Calculated properties

K6O2Se (P-31m)
functional: r2SCAN+rVV10
bulk modulus: 17 GPa

tetragonal B4 V3 (P-4m2)
functional: r2SCAN
bulk modulus: 295 GPa

rhombohedral Pb1 Po1 S3 (R3c)
functional: r2SCAN+rVV10
bulk modulus: 37 GPa

MoS2 (R-3m)
functional: r2SCAN+rVV10
bulk modulus: 56 GPa
experiment: MoS2 (P63/mmc): bulk modulus = 53.4 GPa (powder, energy-dispersive synchrotron XRD in a diamond anvil cell)

hexagonal La2 O11 Ti4 (P6_3)
functional: r2SCAN
bulk modulus: 145 GPa

CuBe4O5 (P-4m2)
functional: r2SCAN+U
bulk modulus: 213 GPa

Sr15LaBi12Br4 (C2221)
functional: r2SCAN+rVV10
bulk modulus: 32 GPa

BaBi4Sn4O15 (Cmc21)
functional: r2SCAN
bulk modulus: 85 GPa